Relaxed structures from a DFT study of Ni on Ga's site in Ga2O3 (R-3c)

They can include metastable forms and reference structures, such as a clean host or a free molecule. Learned potentials proposed many of the starting structures, and made any amorphous part.

A periodic cell (Ga31NiO48, charge +3), relaxed in DD-RSH-CAM with forces of up to 0.23 eV/Å left:
80
Lattice="-4.9855 -8.6352 0 -9.971 0 0 -4.9855 -2.8784 -8.9624" pbc="T T T"
Ga -12.291 -4.262 -8.755
Ga -14.933 -8.621 -8.677
Ga -7.435 -4.277 -8.655
Ga -10.002 -8.638 -8.649
O -13.959 -10.064 -7.864
O -16.711 -8.698 -7.915
O -9.206 -7.056 -7.861
O -9.175 -4.434 -7.853
O -11.641 -2.655 -7.948
O -11.741 -8.733 -7.847
O -14.214 -6.966 -7.848
O -11.47 -5.72 -7.849
O -6.393 -5.675 -7.811
O -9.141 -10.084 -7.696
O -6.651 -2.71 -7.729
O -13.831 -3.997 -7.281
Ga -12.463 -7.16 -7.031
Ga -7.484 -7.137 -7.024
Ga -9.953 -2.881 -7.031
Ni -5.106 -2.74 -6.778
Ga -17.379 -9.956 -6.615
Ga -12.536 -10.037 -6.445
Ga -9.976 -5.765 -6.444
Ga -14.995 -5.805 -6.331
O -13.431 -3.248 -6.15
O -15.76 -10.214 -5.646
O -10.756 -10.234 -5.58
O -13.262 -8.512 -5.597
O -8.227 -8.542 -5.628
O -15.967 -7.22 -5.589
O -10.96 -7.208 -5.614
O -13.247 -5.928 -5.587
O -8.235 -5.894 -5.622
O -10.752 -4.21 -5.621
O -5.741 -4.082 -5.595
O -8.493 -2.869 -5.601
Ga -14.989 -8.674 -4.753
Ga -9.937 -8.611 -4.792
Ga -7.567 -4.324 -4.763
Ga -12.392 -4.483 -4.695
Ga -12.49 -7.277 -4.197
Ga -7.464 -7.21 -4.183
Ga -10.004 -2.889 -4.214
Ga -5.125 -2.927 -3.939
O -11.472 -8.682 -3.387
O -9.198 -7.365 -3.375
O -6.727 -5.608 -3.397
O -9.027 -4.322 -3.359
O -4.02 -4.338 -3.4
O -11.754 -3.041 -3.425
O -4.214 -1.379 -3.427
O -9.262 -1.327 -3.355
O -6.511 -8.66 -3.346
O -14.217 -7.351 -3.341
O -11.735 -5.694 -3.344
O -6.834 -3.009 -3.304
Ga -9.968 -5.787 -2.566
Ga -5.02 -5.795 -2.523
Ga -2.493 -1.47 -2.547
Ga -7.54 -1.402 -2.549
Ga -9.933 -8.644 -1.957
Ga -14.982 -8.632 -1.934
Ga -12.497 -4.347 -1.936
Ga -7.492 -4.292 -1.909
O -10.678 -7.07 -1.173
O -10.762 -4.496 -1.155
O -5.916 -1.458 -1.162
O -13.216 -8.767 -1.103
O -8.194 -8.769 -1.106
O -5.759 -7.066 -1.108
O -13.468 -5.784 -1.106
O -8.473 -5.721 -1.121
O -5.735 -4.438 -1.14
O -3.21 -2.759 -1.137
O -10.911 -1.443 -1.057
O -8.262 -2.694 -1.029
Ga -12.397 -7.185 -0.438
Ga -10.03 -2.985 -0.402
Ga -7.488 -7.148 -0.322
Ga -4.931 -2.894 -0.29

A periodic cell (Ga31NiO48, charge +3), relaxed in DD-RSH-CAM with forces of up to 0.31 eV/Å left:
80
Lattice="-4.9855 -8.6352 0 -9.971 0 0 -4.9855 -2.8784 -8.9624" pbc="T T T"
Ga -14.917 -8.583 -8.678
Ga -10.072 -8.516 -8.738
Ga -7.451 -4.272 -8.676
Ga -12.337 -4.248 -8.679
O -14.033 -10.048 -7.872
O -16.686 -8.715 -7.912
O -11.76 -8.702 -7.86
O -9.2 -7.041 -7.873
O -9.187 -4.449 -7.873
O -6.84 -2.671 -7.852
O -11.621 -2.627 -7.942
O -14.221 -6.944 -7.837
O -11.464 -5.721 -7.84
O -6.399 -5.664 -7.798
O -9.176 -9.955 -7.702
O -13.741 -4.002 -7.217
Ga -7.472 -7.16 -7.05
Ga -12.475 -7.146 -7.025
Ga -9.932 -2.92 -7.027
Ni -5.214 -2.773 -6.811
Ga -17.265 -10.04 -6.571
Ga -12.631 -10.026 -6.519
Ga -9.965 -5.786 -6.446
Ga -15.002 -5.778 -6.289
O -13.315 -3.238 -6.07
O -8.292 -8.662 -5.76
O -15.694 -10.227 -5.6
O -13.273 -8.509 -5.604
O -15.981 -7.24 -5.579
O -10.95 -7.212 -5.614
O -13.241 -5.95 -5.566
O -8.224 -5.939 -5.616
O -10.703 -4.222 -5.628
O -8.479 -2.886 -5.602
O -10.905 -10.151 -5.525
O -5.762 -4.16 -5.47
Ga -9.922 -8.59 -4.781
Ga -7.548 -4.346 -4.766
Ga -14.965 -8.668 -4.731
Ga -12.373 -4.457 -4.747
Ga -12.473 -7.264 -4.209
Ga -7.427 -7.184 -4.163
Ga -9.973 -2.89 -4.201
Ga -5.103 -3.026 -3.926
O -4.233 -1.424 -3.477
O -11.477 -8.691 -3.387
O -6.514 -8.667 -3.363
O -9.174 -7.383 -3.418
O -11.706 -5.686 -3.369
O -3.985 -4.381 -3.363
O -9.004 -4.334 -3.36
O -11.739 -3.038 -3.432
O -14.203 -7.37 -3.338
O -6.72 -5.624 -3.343
O -6.816 -3.009 -3.276
O -9.241 -1.328 -3.319
Ga -9.956 -5.794 -2.579
Ga -2.512 -1.473 -2.57
Ga -4.994 -5.82 -2.538
Ga -7.525 -1.419 -2.504
Ga -9.949 -8.659 -1.979
Ga -12.484 -4.34 -1.963
Ga -14.973 -8.643 -1.921
Ga -7.5 -4.294 -1.905
O -8.229 -8.784 -1.18
O -10.661 -7.066 -1.223
O -10.754 -4.487 -1.151
O -3.217 -2.753 -1.155
O -5.74 -7.057 -1.1
O -13.454 -5.769 -1.116
O -8.467 -5.733 -1.117
O -5.732 -4.401 -1.143
O -10.915 -1.434 -1.054
O -5.951 -1.43 -1.144
O -13.236 -8.723 -1.03
O -8.269 -2.679 -1.012
Ga -12.342 -7.138 -0.468
Ga -10.04 -2.967 -0.381
Ga -7.495 -7.204 -0.323
Ga -4.938 -2.84 -0.294

A periodic cell (Ga31NiO48, charge +2, net moment 1 μB), relaxed in DD-RSH-CAM:
80
Lattice="-4.9855 -8.6352 0 -9.971 0 0 -4.9855 -2.8784 -8.9624" pbc="T T T"
Ga -10.043 -8.537 -8.768
Ga -14.926 -8.644 -8.678
Ga -12.483 -4.287 -8.631
Ga -7.449 -4.338 -8.649
O -9.14 -10.056 -7.892
O -16.694 -8.805 -7.871
O -11.709 -8.786 -7.856
O -14.17 -7.083 -7.867
O -9.228 -7.07 -7.862
O -13.937 -10.104 -7.846
O -6.485 -5.803 -7.844
O -11.488 -5.748 -7.845
O -9.195 -4.459 -7.836
O -14.236 -4.426 -7.763
O -11.708 -2.721 -7.808
O -6.659 -2.842 -7.707
Ga -12.433 -7.218 -7.012
Ga -7.503 -7.237 -7.038
Ga -9.94 -2.912 -7.009
Ni -4.979 -2.915 -6.845
Ga -14.925 -5.897 -6.51
Ga -17.326 -10.13 -6.37
Ga -12.462 -10.102 -6.425
Ga -9.982 -5.772 -6.435
O -8.262 -8.601 -5.705
O -10.708 -10.295 -5.584
O -15.652 -10.219 -5.567
O -13.202 -8.533 -5.598
O -15.945 -7.249 -5.614
O -10.946 -7.224 -5.612
O -13.229 -5.921 -5.608
O -8.253 -5.935 -5.597
O -10.734 -4.202 -5.6
O -13.467 -2.886 -5.625
O -8.46 -2.902 -5.583
O -5.798 -4.358 -5.518
Ga -9.945 -8.627 -4.779
Ga -12.469 -4.36 -4.785
Ga -14.923 -8.636 -4.742
Ga -7.618 -4.355 -4.71
Ga -12.451 -7.217 -4.194
Ga -7.448 -7.197 -4.192
Ga -9.993 -2.859 -4.166
Ga -4.979 -2.807 -4.05
O -11.465 -8.649 -3.368
O -6.492 -8.633 -3.365
O -14.187 -7.329 -3.355
O -9.189 -7.332 -3.386
O -11.718 -5.633 -3.366
O -6.71 -5.61 -3.395
O -4.032 -4.311 -3.409
O -11.727 -3.004 -3.367
O -9.007 -4.302 -3.337
O -6.729 -3.005 -3.346
O -9.205 -1.3 -3.318
O -4.196 -1.274 -3.338
Ga -9.973 -5.767 -2.551
Ga -4.976 -5.758 -2.574
Ga -7.467 -1.43 -2.518
Ga -2.455 -1.428 -2.505
Ga -12.455 -4.304 -1.951
Ga -14.94 -8.623 -1.925
Ga -9.934 -8.64 -1.946
Ga -7.484 -4.284 -1.918
O -8.201 -8.759 -1.084
O -10.671 -7.064 -1.146
O -5.747 -7.054 -1.12
O -13.446 -5.745 -1.135
O -8.45 -5.738 -1.134
O -10.725 -4.461 -1.127
O -5.738 -4.41 -1.15
O -8.242 -2.71 -1.093
O -3.247 -2.744 -1.128
O -10.943 -1.431 -1.105
O -5.971 -1.407 -1.113
O -13.232 -8.7 -1.029
Ga -12.373 -7.139 -0.362
Ga -7.486 -7.168 -0.319
Ga -9.988 -2.89 -0.332
Ga -4.98 -2.832 -0.287

A periodic cell (Ga31NiO48, charge +2, net moment 3 μB), relaxed in DD-RSH-CAM with forces of up to 0.12 eV/Å left:
80
Lattice="-4.9855 -8.6352 0 -9.971 0 0 -4.9855 -2.8784 -8.9624" pbc="T T T"
Ga -10.049 -8.533 -8.771
Ga -14.927 -8.654 -8.671
Ga -12.47 -4.303 -8.636
Ga -7.456 -4.332 -8.646
O -9.157 -10.082 -7.874
O -16.701 -8.81 -7.868
O -14.164 -7.098 -7.868
O -9.226 -7.076 -7.86
O -13.949 -10.099 -7.835
O -11.701 -8.787 -7.845
O -11.48 -5.758 -7.843
O -6.484 -5.8 -7.84
O -14.205 -4.457 -7.795
O -9.198 -4.462 -7.839
O -11.714 -2.723 -7.806
O -6.676 -2.829 -7.724
Ga -12.427 -7.223 -7.007
Ga -7.502 -7.239 -7.032
Ga -9.938 -2.91 -7.008
Ni -4.965 -2.935 -6.93
Ga -14.913 -5.926 -6.522
Ga -17.321 -10.124 -6.355
Ga -12.452 -10.103 -6.407
Ga -9.981 -5.767 -6.432
O -8.259 -8.592 -5.698
O -15.647 -10.22 -5.56
O -10.698 -10.248 -5.561
O -13.199 -8.53 -5.592
O -15.943 -7.258 -5.614
O -10.95 -7.209 -5.606
O -13.23 -5.918 -5.61
O -8.25 -5.932 -5.597
O -5.83 -4.36 -5.629
O -10.734 -4.196 -5.6
O -13.46 -2.882 -5.619
O -8.451 -2.906 -5.578
Ga -9.955 -8.616 -4.781
Ga -12.475 -4.345 -4.788
Ga -14.92 -8.636 -4.739
Ga -7.612 -4.364 -4.696
Ga -12.452 -7.208 -4.188
Ga -7.452 -7.202 -4.187
Ga -9.991 -2.86 -4.162
Ga -4.977 -2.761 -4.056
O -6.49 -8.634 -3.36
O -14.192 -7.324 -3.355
O -9.195 -7.323 -3.387
O -11.725 -5.621 -3.362
O -6.725 -5.618 -3.381
O -4.067 -4.305 -3.446
O -11.727 -3.003 -3.357
O -6.721 -3.009 -3.359
O -11.474 -8.638 -3.349
O -9.009 -4.303 -3.333
O -9.205 -1.298 -3.314
O -4.188 -1.255 -3.328
Ga -4.985 -5.755 -2.578
Ga -9.973 -5.765 -2.545
Ga -7.466 -1.431 -2.517
Ga -2.454 -1.427 -2.495
Ga -14.945 -8.62 -1.927
Ga -9.936 -8.637 -1.945
Ga -12.449 -4.304 -1.949
Ga -7.484 -4.294 -1.912
O -8.207 -8.764 -1.084
O -10.67 -7.063 -1.142
O -5.749 -7.056 -1.112
O -13.446 -5.747 -1.134
O -8.445 -5.749 -1.126
O -10.722 -4.46 -1.121
O -5.737 -4.41 -1.15
O -3.248 -2.75 -1.13
O -8.232 -2.718 -1.105
O -10.94 -1.43 -1.099
O -5.97 -1.411 -1.115
O -13.24 -8.699 -1.023
Ga -12.366 -7.145 -0.362
Ga -7.486 -7.184 -0.295
Ga -9.976 -2.889 -0.335
Ga -4.978 -2.833 -0.288

A periodic cell (Ga31NiO48, charge +1), relaxed in DD-RSH-CAM with forces of up to 0.16 eV/Å left:
80
Lattice="-4.9855 -8.6352 0 -9.971 0 0 -4.9855 -2.8784 -8.9624" pbc="T T T"
Ga -14.952 -8.642 -8.673
Ga -9.974 -8.667 -8.648
Ga -12.477 -4.305 -8.648
Ga -7.448 -4.319 -8.648
O -13.948 -10.094 -7.852
O -16.709 -8.783 -7.854
O -14.197 -7.045 -7.854
O -9.06 -10.165 -7.765
O -11.713 -8.778 -7.845
O -9.219 -7.084 -7.838
O -11.486 -5.752 -7.839
O -6.482 -5.77 -7.844
O -9.194 -4.453 -7.838
O -14.229 -4.349 -7.763
O -6.61 -2.777 -7.766
O -11.705 -2.741 -7.843
Ga -12.455 -7.2 -7.018
Ga -7.48 -7.201 -7.018
Ga -9.965 -2.892 -7.018
Ni -4.984 -2.886 -6.836
Ga -17.444 -10.074 -6.445
Ga -12.466 -10.083 -6.445
Ga -14.948 -5.77 -6.445
Ga -9.966 -5.765 -6.428
O -10.691 -10.264 -5.641
O -15.716 -10.215 -5.61
O -13.214 -8.52 -5.608
O -8.226 -8.517 -5.604
O -15.93 -7.196 -5.607
O -10.944 -7.212 -5.603
O -13.219 -5.9 -5.605
O -8.223 -5.888 -5.603
O -10.735 -4.197 -5.604
O -5.706 -4.142 -5.64
O -13.506 -2.886 -5.64
O -8.457 -2.88 -5.604
Ga -14.954 -8.644 -4.774
Ga -9.942 -8.625 -4.767
Ga -12.458 -4.356 -4.767
Ga -7.502 -4.31 -4.768
Ga -12.458 -7.219 -4.187
Ga -7.46 -7.196 -4.187
Ga -9.98 -2.877 -4.187
Ga -4.981 -2.885 -4.095
O -11.462 -8.663 -3.388
O -6.491 -8.64 -3.357
O -14.193 -7.335 -3.358
O -9.197 -7.333 -3.356
O -11.713 -5.642 -3.355
O -6.71 -5.608 -3.388
O -8.99 -4.313 -3.358
O -4.003 -4.337 -3.359
O -11.727 -3.019 -3.388
O -6.726 -3.007 -3.357
O -9.215 -1.313 -3.357
O -4.214 -1.312 -3.357
Ga -9.966 -5.764 -2.545
Ga -4.991 -5.776 -2.526
Ga -2.474 -1.451 -2.526
Ga -7.479 -1.433 -2.525
Ga -14.953 -8.642 -1.94
Ga -9.949 -8.647 -1.932
Ga -12.473 -4.338 -1.932
Ga -7.479 -4.307 -1.932
O -13.213 -8.773 -1.118
O -8.205 -8.774 -1.088
O -10.711 -7.08 -1.124
O -5.743 -7.074 -1.118
O -13.453 -5.787 -1.087
O -8.46 -5.749 -1.125
O -10.733 -4.469 -1.125
O -5.741 -4.459 -1.123
O -3.244 -2.762 -1.121
O -8.246 -2.735 -1.088
O -10.948 -1.451 -1.118
O -5.961 -1.442 -1.12
Ga -12.439 -7.22 -0.314
Ga -7.474 -7.176 -0.316
Ga -9.993 -2.899 -0.315
Ga -4.982 -2.887 -0.291

A periodic cell (Ga31NiO48, charge +1), relaxed in DD-RSH-CAM with forces of up to 0.12 eV/Å left:
80
Lattice="-4.9855 -8.6352 0 -9.971 0 0 -4.9855 -2.8784 -8.9624" pbc="T T T"
Ga -12.317 -4.309 -8.763
Ga -14.953 -8.661 -8.674
Ga -9.981 -8.667 -8.658
Ga -7.433 -4.319 -8.632
O -11.469 -5.758 -7.854
O -14.093 -4.413 -7.934
O -11.682 -2.744 -7.858
O -13.953 -10.077 -7.834
O -9.031 -10.116 -7.795
O -16.704 -8.773 -7.845
O -11.712 -8.759 -7.828
O -9.223 -7.084 -7.842
O -14.212 -7.035 -7.85
O -6.464 -5.776 -7.813
O -9.187 -4.453 -7.831
O -6.655 -2.749 -7.788
Ga -12.466 -7.181 -7.021
Ga -7.509 -7.216 -7.012
Ga -9.956 -2.88 -7.011
Ni -5.002 -2.833 -6.845
Ga -17.451 -10.07 -6.439
Ga -12.456 -10.057 -6.406
Ga -15.05 -5.841 -6.364
Ga -9.974 -5.749 -6.425
O -13.273 -5.838 -5.674
O -15.725 -10.216 -5.602
O -13.237 -8.487 -5.593
O -8.25 -8.513 -5.596
O -15.968 -7.249 -5.569
O -10.975 -7.176 -5.593
O -8.232 -5.892 -5.604
O -10.749 -4.191 -5.605
O -5.732 -4.174 -5.649
O -13.489 -2.862 -5.619
O -8.464 -2.875 -5.599
O -10.767 -10.173 -5.509
Ga -9.98 -8.614 -4.762
Ga -12.484 -4.33 -4.779
Ga -7.499 -4.314 -4.774
Ga -14.961 -8.67 -4.746
Ga -12.468 -7.218 -4.179
Ga -7.479 -7.214 -4.173
Ga -9.988 -2.895 -4.195
Ga -4.99 -2.848 -4.132
O -14.199 -7.325 -3.357
O -9.212 -7.331 -3.353
O -11.728 -5.636 -3.374
O -6.715 -5.628 -3.381
O -9 -4.328 -3.368
O -4.015 -4.319 -3.369
O -11.72 -3.014 -3.367
O -6.724 -3.025 -3.368
O -9.224 -1.321 -3.36
O -6.494 -8.651 -3.33
O -11.483 -8.636 -3.34
O -4.21 -1.305 -3.329
Ga -7.484 -1.453 -2.576
Ga -9.976 -5.766 -2.544
Ga -4.988 -5.767 -2.525
Ga -2.481 -1.454 -2.509
Ga -12.473 -4.341 -1.957
Ga -7.464 -4.336 -1.953
Ga -14.952 -8.641 -1.929
Ga -9.939 -8.641 -1.939
O -13.204 -8.783 -1.114
O -8.198 -8.778 -1.084
O -10.711 -7.083 -1.117
O -5.74 -7.077 -1.11
O -13.441 -5.781 -1.105
O -8.453 -5.759 -1.115
O -10.731 -4.487 -1.137
O -5.726 -4.466 -1.126
O -8.211 -2.767 -1.146
O -3.21 -2.771 -1.106
O -10.902 -1.461 -1.068
O -5.916 -1.469 -1.138
Ga -9.947 -2.956 -0.354
Ga -12.448 -7.208 -0.3
Ga -7.469 -7.189 -0.282
Ga -4.935 -2.917 -0.29

A periodic cell (Ga31NiO48, net moment 1 μB), relaxed in DD-RSH-CAM with forces of up to 0.13 eV/Å left:
80
Lattice="-4.9855 -8.6352 0 -9.971 0 0 -4.9855 -2.8784 -8.9624" pbc="T T T"
Ga -9.977 -8.66 -8.653
Ga -14.964 -8.628 -8.674
Ga -12.474 -4.306 -8.658
Ga -7.48 -4.302 -8.656
O -14.002 -10.062 -7.852
O -14.201 -7.041 -7.853
O -6.496 -5.756 -7.851
O -6.784 -2.725 -7.869
O -9.011 -10.118 -7.808
O -16.706 -8.772 -7.848
O -11.714 -8.756 -7.85
O -9.219 -7.075 -7.84
O -11.49 -5.751 -7.844
O -9.223 -4.45 -7.844
O -14.211 -4.397 -7.815
O -11.709 -2.744 -7.838
Ga -12.46 -7.197 -7.019
Ga -7.475 -7.198 -7.022
Ga -9.97 -2.877 -7.016
Ni -4.985 -2.88 -6.911
Ga -12.462 -10.093 -6.471
Ga -17.457 -10.094 -6.414
Ga -9.965 -5.756 -6.433
Ga -14.945 -5.749 -6.446
O -10.695 -10.235 -5.652
O -15.707 -10.21 -5.6
O -13.21 -8.518 -5.614
O -8.228 -8.506 -5.606
O -15.926 -7.189 -5.612
O -10.944 -7.201 -5.606
O -13.213 -5.894 -5.603
O -8.222 -5.882 -5.609
O -10.716 -4.195 -5.595
O -5.72 -4.153 -5.642
O -8.457 -2.876 -5.602
O -13.402 -2.879 -5.532
Ga -14.949 -8.637 -4.785
Ga -9.954 -8.633 -4.784
Ga -12.445 -4.331 -4.763
Ga -7.48 -4.305 -4.779
Ga -12.459 -7.205 -4.194
Ga -7.466 -7.192 -4.193
Ga -9.968 -2.873 -4.183
Ga -4.947 -2.886 -4.165
O -11.471 -8.652 -3.389
O -6.49 -8.634 -3.369
O -14.191 -7.329 -3.364
O -9.207 -7.321 -3.373
O -11.705 -5.632 -3.36
O -6.711 -5.613 -3.385
O -8.981 -4.313 -3.358
O -6.706 -3.007 -3.374
O -9.207 -1.306 -3.36
O -4.227 -1.302 -3.367
O -4 -4.337 -3.345
O -11.691 -3.014 -3.338
Ga -9.964 -5.76 -2.54
Ga -4.987 -5.768 -2.527
Ga -7.472 -1.442 -2.536
Ga -2.485 -1.44 -2.534
Ga -9.971 -8.64 -1.953
Ga -14.953 -8.636 -1.945
Ga -12.468 -4.324 -1.933
Ga -7.479 -4.317 -1.942
O -13.213 -8.769 -1.126
O -8.242 -8.774 -1.142
O -10.73 -7.073 -1.133
O -5.741 -7.065 -1.131
O -13.448 -5.771 -1.098
O -8.458 -5.762 -1.126
O -10.728 -4.459 -1.117
O -5.745 -4.451 -1.125
O -3.254 -2.755 -1.119
O -8.242 -2.743 -1.112
O -10.955 -1.435 -1.123
O -5.97 -1.443 -1.129
Ga -12.455 -7.211 -0.294
Ga -7.481 -7.214 -0.302
Ga -9.99 -2.873 -0.308
Ga -4.991 -2.883 -0.297

A periodic cell (Ga31NiO48, net moment 3 μB), relaxed in DD-RSH-CAM with forces of up to 0.17 eV/Å left:
80
Lattice="-4.9855 -8.6352 0 -9.971 0 0 -4.9855 -2.8784 -8.9624" pbc="T T T"
Ga -14.952 -8.635 -8.67
Ga -9.965 -8.642 -8.66
Ga -12.47 -4.316 -8.663
Ga -7.474 -4.318 -8.66
O -13.977 -10.073 -7.843
O -8.989 -10.072 -7.832
O -16.691 -8.764 -7.849
O -11.705 -8.761 -7.843
O -14.199 -7.062 -7.843
O -9.213 -7.065 -7.844
O -11.482 -5.757 -7.846
O -6.494 -5.76 -7.85
O -14.194 -4.445 -7.835
O -9.212 -4.445 -7.844
O -11.706 -2.743 -7.842
O -6.716 -2.743 -7.843
Ga -12.46 -7.196 -7.015
Ga -7.475 -7.197 -7.017
Ga -9.969 -2.878 -7.014
Ni -4.989 -2.876 -6.98
Ga -17.454 -10.076 -6.432
Ga -12.458 -10.081 -6.437
Ga -14.951 -5.753 -6.438
Ga -9.966 -5.757 -6.434
O -15.712 -10.208 -5.604
O -10.724 -10.202 -5.609
O -13.219 -8.511 -5.606
O -8.232 -8.507 -5.605
O -15.933 -7.196 -5.607
O -10.947 -7.196 -5.603
O -13.216 -5.892 -5.603
O -8.232 -5.888 -5.604
O -10.727 -4.192 -5.603
O -5.749 -4.192 -5.608
O -13.445 -2.887 -5.606
O -8.459 -2.878 -5.602
Ga -14.956 -8.635 -4.779
Ga -9.966 -8.635 -4.777
Ga -12.459 -4.327 -4.776
Ga -7.478 -4.316 -4.774
Ga -12.461 -7.198 -4.192
Ga -7.473 -7.195 -4.193
Ga -9.971 -2.877 -4.189
Ga -4.977 -2.881 -4.178
O -11.478 -8.638 -3.369
O -6.495 -8.635 -3.365
O -14.194 -7.327 -3.363
O -9.21 -7.325 -3.365
O -11.706 -5.625 -3.365
O -6.721 -5.625 -3.365
O -8.987 -4.317 -3.359
O -4.006 -4.322 -3.358
O -11.705 -3.006 -3.36
O -6.716 -3.009 -3.366
O -9.21 -1.309 -3.362
O -4.228 -1.311 -3.362
Ga -9.968 -5.761 -2.537
Ga -4.987 -5.764 -2.531
Ga -7.472 -1.442 -2.533
Ga -2.487 -1.438 -2.533
Ga -14.952 -8.637 -1.953
Ga -9.969 -8.638 -1.947
Ga -12.464 -4.317 -1.947
Ga -7.479 -4.32 -1.943
O -13.218 -8.769 -1.123
O -8.231 -8.771 -1.125
O -10.727 -7.071 -1.125
O -5.737 -7.07 -1.124
O -13.443 -5.758 -1.116
O -8.454 -5.764 -1.12
O -10.725 -4.454 -1.12
O -5.741 -4.45 -1.124
O -8.236 -2.751 -1.119
O -3.25 -2.752 -1.121
O -10.949 -1.438 -1.121
O -5.965 -1.443 -1.126
Ga -12.459 -7.2 -0.296
Ga -7.469 -7.206 -0.293
Ga -9.974 -2.881 -0.297
Ga -4.987 -2.88 -0.294

A periodic cell (Ga31NiO48, atomic moments summing to 1 μB), relaxed in r2SCAN:
80
Lattice="-4.9855 -8.6352 0 -9.971 0 0 -4.9855 -2.8784 -8.9624" pbc="T T T"
Ga -14.947 -8.633 -8.676
Ga -9.957 -8.644 -8.655
Ga -12.484 -4.301 -8.653
Ga -7.463 -4.312 -8.656
O -13.956 -10.087 -7.854
O -8.953 -10.047 -7.861
O -16.673 -8.751 -7.853
O -11.696 -2.749 -7.85
O -11.707 -8.764 -7.849
O -14.2 -7.051 -7.848
O -9.213 -7.061 -7.843
O -6.498 -5.759 -7.84
O -11.491 -5.748 -7.841
O -14.231 -4.404 -7.814
O -9.206 -4.444 -7.843
O -6.669 -2.762 -7.817
Ga -12.467 -7.197 -7.021
Ga -7.477 -7.198 -7.016
Ga -9.972 -2.88 -7.018
Ni -4.985 -2.878 -6.908
Ga -17.468 -10.071 -6.468
Ga -12.46 -10.089 -6.445
Ga -9.974 -5.76 -6.434
Ga -14.969 -5.737 -6.421
O -15.73 -10.205 -5.614
O -10.71 -10.231 -5.634
O -13.22 -8.521 -5.612
O -8.231 -8.509 -5.603
O -15.941 -7.195 -5.602
O -10.953 -7.207 -5.608
O -13.225 -5.893 -5.608
O -8.247 -5.892 -5.595
O -10.735 -4.193 -5.605
O -13.476 -2.892 -5.642
O -8.466 -2.88 -5.603
O -5.764 -4.225 -5.535
Ga -14.962 -8.64 -4.787
Ga -9.958 -8.637 -4.781
Ga -12.471 -4.336 -4.785
Ga -7.502 -4.325 -4.762
Ga -12.467 -7.207 -4.194
Ga -7.474 -7.199 -4.184
Ga -9.983 -2.877 -4.194
Ga -5.008 -2.902 -4.172
O -11.478 -8.652 -3.386
O -6.499 -8.641 -3.36
O -14.203 -7.331 -3.369
O -9.213 -7.333 -3.357
O -11.708 -5.638 -3.37
O -9.001 -4.314 -3.356
O -4.004 -4.324 -3.367
O -11.729 -3.009 -3.388
O -9.222 -1.316 -3.364
O -4.234 -1.323 -3.373
O -6.736 -5.636 -3.341
O -6.739 -3.001 -3.349
Ga -9.976 -5.762 -2.538
Ga -4.991 -5.762 -2.534
Ga -7.487 -1.433 -2.527
Ga -2.497 -1.442 -2.534
Ga -12.469 -4.316 -1.953
Ga -14.959 -8.637 -1.945
Ga -9.971 -8.637 -1.944
Ga -7.483 -4.31 -1.934
O -13.219 -8.764 -1.132
O -8.227 -8.76 -1.112
O -10.732 -7.068 -1.127
O -5.735 -7.066 -1.124
O -8.465 -5.753 -1.119
O -13.446 -5.75 -1.137
O -10.733 -4.442 -1.132
O -5.745 -4.442 -1.119
O -8.247 -2.74 -1.1
O -3.25 -2.745 -1.126
O -10.958 -1.444 -1.129
O -5.968 -1.437 -1.125
Ga -12.474 -7.189 -0.302
Ga -7.461 -7.185 -0.306
Ga -9.99 -2.876 -0.295
Ga -4.988 -2.874 -0.297
